Computed values

Formula	Symmetry	Case	Method	Result	observed
Ag₂AlBO₄	I4̄	-	HSE	energy of formation -1.76 eV per atom	-
InGaAl₂P₄	Amm2	-	r2SCAN+D4	computed band gap 1.72 eV	-
Sr₂H₄SeS₃	Cm	-	PET-MAD-S 1.6+D3(BJ) (machine-learned potential)	bulk modulus 18 GPa	-
BeZnTe₂	Pmn2₁	+2.4% [001] uniaxial strain, lateral dimensions fixed	HSE	computed smallest direct gap 2.787 eV	-
V₃Ru₂Ir	C2/m	cell parameters taken from V₃Co₂Ir	rVV10	density of states within about 0.2 eV of the Fermi level 1.154 states/eV per atom	-
KAcSnPbSe₄	I4̄m2	-	optB86b-vdW	energy of formation -1.16 eV per atom	-
PbAg₂SiS₃Se	P1	-	r²SCAN	volume 23.2 Å³ per atom	-
CdAlSbSe	R3m	biaxial ε∥ = -2%, (0001) plane	HSE	lowest optical phonon at the zone centre (negative if imaginary) 44.99 cm⁻¹	-
alpha-AgGaO2	R-3m	+1.5% shear strain between [11-20] and [0001]	HSE	computed band gap 2.02 eV	unstrained AgGaO2 (R-3m): optical gap = 2.4 eV (powder, optical onset)
PdInO₂	R3̄m	-	r²SCAN	density of states within about 0.2 eV of the Fermi level 0.133 states/eV per atom; Drude plasma energy (mean over directions) 3.433 eV; Drude plasma energy (in the basal plane) 4.164 eV; Drude plasma energy (along c) 0.821 eV; resistivity times mean free path, ρλ (mean over directions) 28.33 10⁻¹⁶ Ω m²; resistivity times mean free path, ρλ (in the basal plane) 19.26 10⁻¹⁶ Ω m²	-
InGa3PAs3	R3m	+2% uniaxial strain along [1-100]	GGA-PBEsol	volume 23.6 Å³ per atom	-
Bi₂OSe₂	Cmc2₁	-	PBEsol+D3(BJ)	hole mass (harmonic mean over directions) 0.667 m_e	-